Computed values

[DFT-PBEsol] BiFeO3 (space group R3c), -1.5% biaxial strain in the (0001) plane (remark: not the ground state): magnetic moment = 0.62 μB per atom; vs lab value: BiFeO3 (perovskite): saturation moment per atom = 0.01 μB (in a saturating field, 5 K, weak ferromagnetism of canted antiferromagnet, epitaxial film, SQUID magnetometry)
[DFT-HSE06] Br3CuPRb4 (space group #187) (remark: doubtful: the k-mesh, or the interpolation on it, may be too coarse): magnetic moment = 0.00 μB per atom
[DFT-PBEsol] NiAs-type CrSb: magnetic moment = 1.38 μB per atom
[DFT (LDA)] BaCuFeO5Y (space group #99), -1.5% isotropic strain within the (001) plane: magnetic moment = 0.49 μB per atom
[DFT-r2SCAN] CsFePO4 (space group Pna21): magnetic moment = 0.00 μB per atom
[DFT-PBEsol] MnFe (space group P4/mmm), on the lattice of MnGa: magnetic moment = 1.86 μB per atom
[DFT-r2SCAN] Ni3SO6 (space group R-3): magnetic moment = 0.00 μB per atom
[DFT (LDA)] Cu3Au-type MnPt3, pressure: 12 GPa: magnetic moment = 1.00 μB per atom; vs lab value: MnPt3 (Pm-3m) at ambient pressure: saturation moment per atom = 1.01 μB
[DFT-PBEsol] Hf2ZrVO8 (space group Cmmm), -2.4% biaxial strain in the (001) plane: magnetic moment = 0.08 μB per atom
[revPBE] Fe2In intermetallic (space group #65) (remark: not the ground state): magnetic moment = 0.00 μB per atom
[DFT-PBEsol] MnFePtNi (space group P4mm), -0.8% biaxial strain in the (110) plane: magnetic moment = 1.83 μB per atom
[PBE+U] Na2CuFeF6 (sodium copper iron fluoride) (space group #14): magnetic moment = 0.30 μB per atom
[PBE+U] RbCoHfF7 (space group Cmcm): magnetic moment = 0.30 μB per atom
[DFT-r2SCAN] MnFeCo3Ni3 (space group R-3m): magnetic moment = 1.66 μB per atom
[DFT-PBEsol] TiTaO4 (titanium tantalum oxide) (space group #115), pressure: 8 GPa: magnetic moment = 0.15 μB per atom
[WC] KRb3Ni2O4 (space group Amm2), -1.2% biaxial strain in the (001) plane: magnetic moment = 0.40 μB per atom